| Formula | Space group | System | Functional | Result | measured |
|---|---|---|---|---|---|
| orthorhombic B | #58 | - | r2SCAN with the gap of HSE06, with independent particles | imaginary refractive index k of the film at 365 nm 0.88; Re(ñ) of the film at 365 nm 3.21 | - |
| tetragonal AgHg2AlTe4 | #121 | temperature: 300, bands: hse06, carriers: electrons, doping: 19 | strained cells' levels (r2SCAN, without spin-orbit coupling) | conduction-band deformation potential 5.5 eV | - |
| hexagonal Ho3N2Se | #194 | - | r²SCAN | product λ⟨ω²⟩ of EPC constant and mean square phonon frequency in r2SCAN, with any SOC correction 274 meV²; ω_log (r2SCAN, with any SOC correction) 24.4 meV | - |
| tetragonal Ba3Lu2O6 | #139 | - | HSE | calculated lowest direct bandgap 3.87 eV | - |
| monoclinic Rb2OsO2F4 | #12 | - | HSE | calculated lowest direct bandgap 3.15 eV | - |
| cubic SrLa2O4 | #227 | - | r²SCAN | calculated band gap 4.2 eV | - |
| monoclinic MgFeGe2O6 | #15 | temperature: 300 | Boltzmann equation in r2SCAN+U | r2SCAN+U BTE mode-averaged phonon linewidth normalized by frequency at room temperature 1.32 %; wave-like tunneling fraction of the lattice thermal conductivity at room temperature from the Boltzmann transport equation with r2SCAN+U 4.48 % | - |
| tetragonal ThGeS | #139 | - | anisotropic Eliashberg theory in r2SCAN | Tc (anisotropic Eliashberg, r2SCAN) 5.6 K | - |
| wurtzite-stannite Li2CdGeS4 | - | - | DD-r2SCANH with spin-orbit coupling | calculated band gap 4.2 eV | band gap 3.15 eV |
| CdGaON | Pca21 | - | Boltzmann equation in r2SCAN | proportion of κL due to wave-like phonon tunnelling at room temperature (Boltzmann equation, r2SCAN) 1.17 %; ratio of maximum to minimum directional lattice thermal conductivity at room temperature from the Boltzmann transport equation with the r2SCAN functional 1.38; r2SCAN BTE phonon thermal conductivity κph in the direction of poorest heat conduction at room temperature 12.17 W/(m·K); mean relative phonon linewidth at room temperature (BTE, r2SCAN) 0.95 %; isotropic average of the lattice thermal conductivity tensor at room temperature (Boltzmann transport, r2SCAN meta-GGA) 14.00 W/(m·K); direction-averaged κL (r2SCAN, 300 K, 20 nm grains) 4.05 W/(m·K) | - |
| Mn12Ge5 | I4/m | wavelength: 633, thickness: 10 | r2SCAN, from the optical spectrum | plasma frequency ωp of the free electrons 2.04 eV | - |
| MnP-type NiSi | #62 | - | r²SCAN | average volume per atom 12 Å³ per atom | volume 12.10 Å³/atom (diffraction) |
| cubic Bi2Sn2O7 | - | - | r²SCAN | elastic shear modulus 80 GPa; elastic modulus 208 GPa | - |
| trigonal Ca2GdO3 | #164 | - | r2SCAN+rVV10 | average volume per atom 14 Å³ per atom | - |
| brownmillerite Ca2Al2O5 | - | - | HSE | calculated band gap 5.3 eV | - |
| monoclinic Ag2CdSnSe3S | #8 | gap: G0W0, wavelength: 365, period: 100, width: 30, height: 150 | Meep, on r2SCAN with the gap of G0W0@r2SCAN | wire-grid extinction ratio (ER) at λ = 365 nm 7.8 dB; pass-axis transmittance of the wire grid at 365 nm 82 % | - |